Computed values

Within HSE06, NaCuH2 (space group I-42d, tetragonal) is found to have a calculated band gap Eg of 2.70 eV.
YI3 (space group R-3, rhombohedral) was studied in HSE06, where its calculated band gap Eg equals 3.79 eV.
Within r2SCAN+rVV10, YTe5 (space group Fmm2, orthorhombic) (NSP calculation) is found to have a calculated band gap Eg of 0.00 eV.
Co2NiGa3 (space group R3m, rhombohedral) was studied in r²SCAN, where its calculated band gap Eg equals 0.00 eV.
Tl5Se2Br (space group I4/mcm, tetragonal) was studied in HSE06+D3, where its calculated band gap Eg equals 0.35 eV.
Within HSE06, Ba2CdAs2 (space group I4/mmm, tetragonal) is found to have a calculated band gap Eg of 0.83 eV.
TlBi2CuSe4 (space group R3m) was studied in HSE06, where its calculated band gap Eg equals 0.76 eV.
AcOI (space group P4/nmm, tetragonal) was studied in HSE06, where its calculated band gap Eg equals 4.80 eV.
Within HSE06, HfNH (space group R-3m, rhombohedral) is found to have a calculated band gap Eg of 2.21 eV.
Within HSE06+D3, kesterite Cu2ZnGeS4 (space group I-4) is found to have a calculated band gap Eg of 2.16 eV. Experimentally, it has a band gap of 2.25 eV (single crystal, spectroscopic ellipsometry at room temperature).
Within HSE06, LiYS2 (space group R-3m, rhombohedral) is found to have a calculated band gap Eg of 2.84 eV.
Within DD-RSH-CAM, rhombohedral Al4C3 (space group R-3m, rhombohedral) is found to have a calculated band gap Eg of 2.32 eV. As measured, it has a band gap of 2.3 eV (single crystal, optical absorption).
Within HSE06, ordered Hg0.4Cd0.6Cl2 (space group R-3m, rhombohedral) is found to have a calculated band gap Eg of 3.61 eV.
ordered CdSe0.5S0.5 (space group Pmc21, orthorhombic) was studied in HSE06, where its calculated band gap Eg equals 1.84 eV.
Within PBE, PtGeP (space group P213, cubic) is found to have a calculated band gap Eg of 0.00 eV.
SrAl2Se4 (space group Cccm, orthorhombic) was studied in HSE06, where its calculated band gap Eg equals 4.10 eV.
Na3BiS4 (space group P-421c) was studied in HSE06, where its calculated band gap Eg equals 1.77 eV.
Hf2CoCu (space group Fm-3m, cubic) was studied in r²SCAN, where its calculated band gap Eg equals 0.00 eV.
Within r²SCAN, Th2Ir2In (space group P4/mbm, tetragonal) is found to have a calculated band gap Eg of 0.00 eV.
Within r²SCAN, Ce2Ru2Al (space group Cmce, orthorhombic) is found to have a calculated band gap Eg of 0.00 eV.
InIrV2O8 (space group C2/m, monoclinic) was studied in HSE06, where its calculated band gap Eg equals 2.54 eV.
Within HSE06, 3R-CuInO2 is found to have a calculated band gap Eg of 1.69 eV.
GaSnO3Cl (space group R-3) was studied in HSE06, where its calculated band gap Eg equals 3.55 eV.
K6Gd4O9 (space group P2/m) was studied in r²SCAN, where its calculated band gap Eg equals 0.90 eV.